Crystal  Symmetry  System  Functional  Remark  Total magnetic moment per atom [μB/atom]  expt.
L12 Fe3Pt(111) surface  -  6.4 Å slab  GGA-PBEsol  -  2.2  -
Cr1 Li2 O3(001) surface  C2/c  4.7 Å slab  PBE+U  -  0.3  -
L12 Ni3Fe  Pm-3m  -  revPBE  -  1.2  saturation moment per atom = 1.183 μB (magnetic induction)
Co1 Pt1  -  (001)-cut slab, thickness ≈ 9 Å, indexed as {10-10} in the underlying hexagonal cell  GGA-PBE  -  1.2  -
Cr3 Te1(110) surface  Fm-3m  8.3 Å slab  LDA  -  0.1  -
Al1 Ge1 Mn1  -  (100)-cut slab, thickness: approx. 10 Å  PBE+rVV10L  -  0.8  -
Al2 Co1 Rh1(110) surface  P4/mmm  8.3 Å slab  GGA-PBE  -  0.1  -
F1 Li2 Mn1 O2(010) surface  Cc  8.7 Å slab  MS2  -  0.7  -
Co1 Rh1  P-6m2  -  LDA  -  1.0  -
Ir2 Ni1  -  (0001)-cut slab, roughly 13 Å in thickness, a {111} face of the cubic parent, outermost iridium substituted with ruthenium  RPBE  doubtful  0.0  -
Fe1 Mn1(110) surface  Pm-3m  5.9 Å slab  r²SCAN  -  3.3  -
PtNi3  -  (111) film, about 8 Å thick, with Al for the outermost Pt  GGA-PBE  -  0.3  -
Nb1 O4 V1  I41md  -  GGA-PBEsol  -  0.3  -
alpha-Sr2VO4(001) surface  I4/mmm  18.9 Å slab  r²SCAN  -  0.1  -
Co2 Rh1  P-3m1  -  GGA-PBEsol  -  1.3  -
NiAs-type CrTe  P63/mmc  -  r²SCAN  -  1.9  saturation moment per atom = 1.2 μB